DFT results

Calculations on a neutral O-site vacancy (V(O)) (site 3 of 3) in K2NaNb3O9 in P3m1 (30-site supercell) with HSE06 (remark: doubtful: the moment doesn't fit the electron count, so bands are partly filled on this k-mesh) yield a calculated largest E_g near the Fermi energy of 2.723 eV, a calculated E_LUMO − E_HOMO of 0.000 eV, a total spin magnetic moment of the cell of 1 μ_B and a largest local magnetic moment (spin contribution) of 0.358 μ_B.

With PBEsol, we obtain for SnPbSeS in I-4m2 a crystallographic density D_x of 6.941 g/cm^3, an average nearest-neighbor distance ⟨d_NN⟩ of 2.913 Å, a lattice constant a of 5.936 Å, a length of lattice vector c of 11.87 Å, a mean interatomic distance between selenium and its 6 nearest neighbouring atoms of 2.992 Å and a mean interatomic distance between sulfur and its 6 nearest neighbouring atoms of 2.944 Å.

Calculations on vanadium replacing Nb in TaNbC in P3m1 (substitution level 1/9) with r2SCAN yield a near-Fermi-level density of states (DOS, window half-width ≈ 0.4 eV) of 0.316 states/eV per atom.

Calculations on a neutral P vacancy in Y2PF3 in Cmmm (24-atom cell) with r2SCAN yield an average outward movement of the atoms coordinating the defect site of 0.056 Å and a displacement d_max of the most displaced host atom of 0.200 Å.

With PBE, we obtain for a CoAgAs4(010) slab in P2_1/c (9.0 Å thick layer) a surface energy of 0.50 J/m^2.

Calculations on Fe3NiAsP in Pmn2_1 with MACE-MPA-0 (machine-learned potential) yield a bulk modulus K of 141 GPa.

With PBE, we obtain for nickel (Ni) a volume per atom of 10.9 Å³/atom. When it is measured, the volume is 10.94 Å³/atom (293 K, diffraction).

Calculations on a (100) film of TiO2 (about 12 Å thick, with Se for the outermost O) with HSEsol yield an ionization energy of 7.17 eV.

Calculations on Ge2Si in I4/mmm with LDA (remark: doubtful: the k-mesh, or the interpolation on it, may be too coarse) yield a near-Fermi-level density of states (DOS, window half-width ≈ 0.2 eV) of 0.422 states/eV per atom and a mean Fermi speed of 12.06 10⁵ m/s.

With LDA, we obtain for a neutral Sn-site vacancy (V(Sn)) in NaSnP in P6_3mc (24-site supercell) an average outward movement of the atoms coordinating the defect site of -0.280 Å and a displacement d_max of the most displaced host atom of 0.355 Å.

Calculations on LaYAl2O6 in R32 with r2SCAN yield a calculated largest E_g near the Fermi energy of 5.168 eV and a calculated E_LUMO − E_HOMO of 5.168 eV.

Calculations on a neutral Hf-site vacancy (V(Hf)) in a sheet of HfZrN2Cl2 (24-atom cell, μ_i = μ_i(pure element)) with SevenNet-0 (machine-learned potential) yield a ΔE_f of 11.19 eV.